compound & symmetry & system & functional & volume per atom [A^3/atom] & measured \\
\hline
Y5Pd2Sb & I4/mcm & - & r²SCAN & 25.7 & - \\
B₂Rh₃Sm & No. 191 & - & r²SCAN & 13.3 & volume = 13.25 Å³/atom (diffraction) \\
BC₃PSi₃ & No. 156 & - & r²SCAN & 10.8 & - \\
Li3GaO3 & C2221 & - & r²SCAN & 9.6 & - \\
P₂Sr₂Th & No. 164 & - & r2SCAN+rVV10 & 33.0 & - \\
SiTi₂Y & No. 63 & - & r²SCAN & 19.8 & - \\
YSnI & P4/nmm & - & r2SCAN+rVV10 & 29.2 & - \\
Ni₂P₂Th & No. 62 & - & r²SCAN & 15.8 & - \\
KSbZn & No. 194 & - & r2SCAN+rVV10 & 30.4 & volume = 31.24 Å³/atom (diffraction) \\
BaF₇KNi & No. 9 & non-spin-polarized & r2SCAN+U & 14.7 & - \\
LaN₄Nb₂ & No. 12 & - & r²SCAN & 14.4 & - \\
Pb2ScSbO6 & Fm-3m & - & r²SCAN & 13.3 & - \\
Cu₃P₂Y & No. 164 & - & r²SCAN & 14.9 & - \\
calcite-type BInO₃ & No. 167 & - & vdW-DF-cx & 10.5 & volume = 10.36 Å³/atom (296 K, diffraction) \\
Pd₂Pt₇Sb₂Te₆ & No. 8 & - & r2SCAN+rVV10 & 22.2 & - \\
B2 ScZn & - & - & r²SCAN & 18.5 & volume = 18.80 Å³/atom (diffraction) \\
α-Po & - & - & r2SCAN+rVV10 & 36.5 & volume = 37.43 Å³/atom (283 K, diffraction) \\
AsEuLaSe & No. 123 & - & r2SCAN+rVV10 & 28.7 & - \\
Ca₂PdSr & No. 63 & - & r²SCAN & 34.0 & - \\
LiMgPdSb & No. 216 & - & r2SCAN+rVV10 & 17.5 & - \\
Na₅C₂H₃Cl₅ & No. 10 & - & r²SCAN & 17.4 & - \\
Br₃CdRb & No. 62 & - & r2SCAN+rVV10 & 30.8 & - \\
HfSc₂ & No. 187 & - & r²SCAN & 23.3 & - \\
NaPPt₃ & No. 129 & - & r²SCAN & 17.0 & - \\